Q: What does PBEsol give for Nb3ZrO8 (Cm) (lattice fixed to that of ZrTi3O8)?
A: The near-Fermi-level density of states (DOS, window half-width ≈ 0.4 eV) is 0.231 states/eV per atom.

Task: estimate the PET-OMat-S (machine-learned potential) result for an atomically thin sheet of germanium.
Answer: average in-plane Young's modulus Y_2D 32.26 N/m

Task: estimate the PBEsol result for vacancy-ordered double perovskite cesium zirconium iodide (ε_biax = -1.6% in the (001) plane) (remark: without LO-TO splitting).
Answer: highest phonon wavenumber at q = 0 (without LO–TO splitting) 184 cm-1

Q: What does Stillinger-Weber (force field) give for HgCdSeTe (P3m1) (-1.5% strain applied along the [0001] axis)?
A: The minimum optical phonon frequency ω_min at the Γ point (imaginary modes negative) is 52.17 cm-1.

Q: What does PBE give for an atomically thin sheet of lead iodide?
A: The ionization potential (IP) is 6.3 eV.

Task: estimate the PBEsol result for T′-lanthanum cuprate (I4/mmm) (+2.4% strain applied along the [110] axis) (remark: doubtful).
Answer: avg. transverse strain ε_T -0.575 %

Q: What does MACE-MPA-0 (machine-learned potential) give for HfZrO4 (Pc) (-2% biaxial strain in the (100) plane)?
A: The energy relative to the unstrained structure is 11.94 meV atom⁻¹ and the ⟨σ_∥⟩ (tension positive) is -8.171 GPa.

Task: estimate the r2SCAN result for Al2BiYO6 (P-3m1).
Answer: volume 12 Å3/atom

Q: What does PET-MAD-S 1.6 (machine-learned potential) give for Ga2InSc3N6 (C2)?
A: The bulk modulus B_0 is 214 GPa.

Q: What does LDA give for PbGe2C (R3m)?
A: The volume is 19 Å3/atom.

Q: What does PBEsol give for Zr2PbBaO6 (P4/mmm) (remark: doubtful)?
A: The average electron effective mass is 0.90 mₑ.

Q: What does PBEsol give for a sheet of Hf3S4Se2 (-1.5% biaxial strain in its plane) (remark: doubtful)?
A: The average electron effective mass is 0.36 mₑ.

Q: What does rev-vdW-DF2 give for Si6C5Ge (P3m1)?
A: The ΔH_f is -0.1 eV per atom.

Q: What does r2SCAN+D3(BJ) give for tin dioxide (P3_221) (remark: doubtful: it includes the strain energy of another functional's geometry)?
A: The ΔH_f is -1.5 eV per atom.
Experiment gives SnO2 (rutile, P42/mnm) a formation enthalpy of -138.8 kcal/mol.

Task: estimate the r2SCAN result for Mn2K2RbF7 (I4/mmm) (ε_biax = +1% in the (001) plane) (remark: not the ground state).
Answer: net magnetic moment μ 0.8 μB/atom

Task: estimate the PET-OMAD-S (machine-learned potential) result for AlTi4SiC2 (Pm) (at 20 GPa).
Answer: volume 12 Å3/atom

Q: What does PBE give for Co3Pd2Ni3 (Pm) (-2% biaxial strain in the (001) plane)?
A: The unit-cell edge length a is 4.396 angstrom, the b lattice parameter is 2.550 angstrom, the cell length c is 8.480 angstrom, the ρ_calc is 9.883 g/cm³, the mean nearest-neighbor separation is 2.497 angstrom and the shortest Ni–neighbor distance in the first coordination shell is 2.448 angstrom.

Q: What does PBE give for In4SbBi3 (Amm2) (+1.6% strain applied along the [010] axis)?
A: The near-Fermi-level density of states (DOS, window half-width ≈ 0.2 eV) is 0.304 states/eV per atom.

Q: What does LDA give for orthorhombic SnTi3 (+1% strain applied along the [010] axis)?
A: The volume is 17 Å3/atom.

Task: estimate the MACE-MPA-0 (machine-learned potential) result for TiZrCN (P4/mmm).
Answer: second-order elastic constant C44 145.2 GPa, Poisson's ratio (Hill) 0.229, speed of sound (longitudinal, polycrystalline) 8.850 km/s, transverse elastic wave velocity in the polycrystal 5.246 km/s and elastic Debye temperature θ_D 770.0 K
When TiZrCN (alloy, Fm-3m) is measured, the Poisson's ratio is 0.21 (sound velocity).

Task: estimate the PBE result for an atomically thin sheet of bismuth chloride (-0.8% in-plane uniaxial strain perpendicular to the shortest lattice vector).
Answer: energy relative to the unstrained structure 0.210 meV atom⁻¹ and 2D uniaxial stress σ (positive in tension) -0.061 N/m

Q: What does PBEsol give for epsilon-triiron nitride?
A: The mean nearest-neighbor separation is 1.877 angstrom, the unit-cell edge length a is 4.577 angstrom, the cell length c is 4.263 angstrom and the average distance from the Fe site to its 2 nearest neighbors is 1.877 angstrom.
In experiments on it, a = 4.7, c = 4.38 Å (ε).

Q: What does PET-OMAD-S (machine-learned potential) give for PbBeAs2 (R3m) (-1.2% strain applied along the [11-20] axis)?
A: The volume is 23 Å3/atom.

Q: What does PBE give for cubic GaMo4Se8 (biaxially strained by +1.6% in the (001) plane, cell otherwise fixed) (remark: doubtful: the smearing may have much effect on the result)?
A: The net magnetic moment μ is 0.1 μB/atom.